{"formula": "rhombohedral PbSeSnTe", "sg": "R3m, #160", "xc": "DFT (PBEsol)", "lattice constant a [Å]": 4.381, "lattice constant c [Å]": 21.44, "density [g/cm³]": 7.443, "mean distance to the nearest neighbour [Å]": 3.046, "shortest distance between two atoms [Å]": 2.982}
{"formula": "orthorhombic GaAlAs₂ (gallium aluminum arsenide)", "sg": "Pmc2₁, #26", "xc": "DFT (PBEsol)", "formation energy [eV per atom]": -0.36}
{"formula": "CdGeP2", "sg": "R3m", "case": "(11-20) surface, 4.0 Å film", "observed": "bulk CdGeP2 (chalcopyrite, I-42d): band gap 1.72 eV", "xc": "DFT-LDA", "theoretical smallest direct gap [eV]": 1.272}
{"formula": "rutile CoF₂", "observed": "ordered moment 2.57 μB (for Co, at a low temperature)", "xc": "DFT (PBEsol)", "largest spin moment on one atom [μB]": 2.559}
{"formula": "1T-Se₂Sn", "sg": "P3̄m1, #164", "case": "2D sheet, 2 layers", "observed": "Se2Sn (P-3m1): electron affinity 5.18 eV (n-type)", "xc": "r2SCAN+rVV10", "electron affinity [eV]": 5.35}
{"formula": "orthorhombic MgZnO₂ (magnesium zinc oxide)", "sg": "Pmn2₁, #31", "case": "(100) surface plane, 9.9 Å film", "xc": "DFT (PBE)", "surface energy [J/m²]": 1.11}
{"formula": "Ga3As2Sb", "sg": "P3m1", "case": "(11-20) surface, 8.4 Å film", "xc": "AM05", "theoretical smallest direct gap [eV]": 1.049}
{"formula": "PtSn", "case": "(10-10) film, about 7 Å thick", "xc": "optB88-vdW", "density of states within about 0.2 eV of the Fermi level [states/eV per atom]": 0.675}
{"formula": "rhombohedral CuAgBr₂ (copper silver bromide)", "sg": "R3m, #160", "case": "(112̄0) surface plane, 8.1 Å film", "xc": "RPBE", "ionization potential [eV]": 5.27}
{"formula": "monoclinic Na₂CoGaO₄ (sodium cobalt gallium oxide)", "sg": "C2/m, #12", "case": "(010) surface plane, 5.9 Å film", "xc": "SevenNet-l3i5 (machine-learned potential)", "surface energy [J/m²]": 0.73}
{"formula": "hexagonal AsFe₆P₂", "sg": "P6̄, #174", "xc": "revPBE", "theoretical band gap [eV]": 0.00}
{"formula": "cubic CsRbZrCl₆ (cesium rubidium zirconium chloride)", "sg": "F4̄3m, #216", "case": "point defect Liᵢ⁰, 36-atom cell, from the pure elements", "xc": "PET-OMat-S (machine-learned potential)", "formation energy [eV]": -1.04}
{"formula": "hexagonal FeSb (iron antimonide)", "sg": "P6₃/mmc, #194", "case": "(112̄0) surface plane, 8.0 Å film", "xc": "DFT (PBE)", "density of states within about 0.2 eV of the Fermi level [states/eV per atom]": 1.278, "spin polarisation near the Fermi level [%]": -61.96, "largest spin moment on one atom [μB]": 2.315}
{"formula": "orthorhombic AlAs₂Ga₂Sb", "sg": "Imm2, #44", "case": "point defect V_Ga⁰ (next to 4 As), 30-atom cell", "xc": "mBJ", "remark": "doubtful: the moment doesn't fit the electron count, so bands are partly filled on this k-mesh", "net spin moment of the cell [μB]": 1.125, "largest spin moment on one atom [μB]": 0.094}
{"formula": "monoclinic Sc-Fe-Co-Rh compound Sc₄Fe₃CoRh₄", "sg": "P2/m, #10", "xc": "DFT (PBE)", "formation energy [eV per atom]": -0.54}
{"formula": "monoclinic HfO2", "sg": "P21/c", "case": "(001) surface, 7.8 Å film", "observed": "HfO2 (phase not stated): electron affinity 2.7 eV", "xc": "DFT (r2SCAN)", "remark": "doubtful: the cells may differ in a second way, such as a distortion that only some of them made, so their differences needn't come from the stated change", "electron affinity [eV]": 2.79}
{"formula": "orthorhombic LiMnRhO₄ (lithium manganese rhodium oxide)", "sg": "Imma, #74", "xc": "PBEsol+U", "largest spin moment on one atom [μB]": 3.127}
{"formula": "Ta2Co", "sg": "I4/mcm", "case": "(101) surface, 5.8 Å film", "xc": "PET-OMat-S (machine-learned potential)", "surface energy [J/m²]": 2.64}
{"formula": "WO₂ (tungsten oxide)", "case": "(100)-cut slab, about 10 Å thick", "xc": "DFT (PBEsol)", "density of states within about 0.2 eV of the Fermi level [states/eV per atom]": 0.377}
{"formula": "half-Heusler RuSbTa", "case": "point defect Mn_Ru, 1 in 8", "xc": "DFT (r2SCAN)", "lattice constant a [Å]": 6.138, "mean distance from the doped site to its 8 nearest neighbours [Å]": 2.613, "change in volume per atom [%]": -0.779}
{"formula": "cubic GeTe", "sg": "Fm-3m", "observed": "GeTe (R3m): bulk modulus 36.7 GPa (resonant ultrasound spectroscopy at room temperature)", "xc": "DFT (PBE)", "bulk modulus [GPa]": 50}
{"formula": "MgCu3", "sg": "R-3m", "case": "(11-20) surface, 4.1 Å film", "xc": "revPBE", "theoretical band gap [eV]": 0.00}
{"formula": "LaSe (lanthanum selenide)", "case": "(110)-cut slab, about 8 Å thick, with Lu for the outermost La", "xc": "WC", "work function [eV]": 3.37}
{"formula": "AlBP₂", "case": "2D sheet", "xc": "SCAN", "remark": "doubtful: it includes the strain energy of another functional's geometry", "energy of mixing from BP and AlP as such sheets [meV/atom]": 221.3}
{"formula": "(110)-oriented monoclinic AsGa₂P surface", "sg": "C2/m, #12", "case": "7.6 Å film", "xc": "PET-OMat-S (machine-learned potential)", "surface energy [J/m²]": 0.70}
{"formula": "trigonal Ni₃PtO₈ (nickel platinum oxide)", "sg": "P3̄m1, #164", "xc": "DFT (PBE)", "remark": "doubtful: it includes the strain energy of another functional's geometry", "formation energy [eV per atom]": -0.62}
{"formula": "cubic Be₄S₃Se", "sg": "P4̄3m, #215", "xc": "LAK", "formation energy [eV per atom]": -1.12}
{"formula": "rhombohedral GeMg₂O₆Si", "sg": "R3, #146", "case": "point defect Ga_Si, 1 in 4", "xc": "PET-OMat-S (machine-learned potential)", "substitution energy [eV]": 3.85}
{"formula": "monoclinic GeO₄Si", "sg": "P2₁/c, #14", "xc": "SCAN", "theoretical band gap [eV]": 3.27}
{"formula": "MgHgZnTe3", "sg": "P3m1", "xc": "DFT (PBE)", "hole mass (harmonic mean over directions) [m_e]": 0.164}
{"formula": "InGaAl2O6", "sg": "R3", "xc": "DFT (PBEsol)", "elastic constant C44 [GPa]": 68.80, "highest zone-centre vibration of the computed cell [cm⁻¹]": 690.2, "energy of mixing from GaAlO3 and InAlO3 in the R3 structure [meV/atom]": 3.212}
{"formula": "monoclinic Al₂As₅B₃", "sg": "Cm, #8", "xc": "PET-MAD-S 1.6+D3(BJ) (machine-learned potential)", "shear modulus (Hill average) [GPa]": 73.43, "Young's modulus (Hill average) [GPa]": 176.6, "highest zone-centre vibration of the computed cell [cm⁻¹]": 643.6, "Poisson's ratio (Hill average)": 0.203, "Vickers hardness (empirical estimate) [GPa]": 11.09, "longitudinal speed of sound in a polycrystal [km/s]": 6.581}